First-principles data

Q: What does DFT-r2SCAN give for rhombohedral MgZn₃O₄ (space group R3m)?
A: The calculated smallest direct gap is 1.565 eV.
In the lab, MgZn3O4 (alloy, P63mc) shows a band gap of 3.83 eV (film, optical absorption).

Task: estimate the PET-OMat-S (machine-learned potential) result for orthorhombic InAlPSb (space group Pmm2).
Answer: volume 28.0 Å³/atom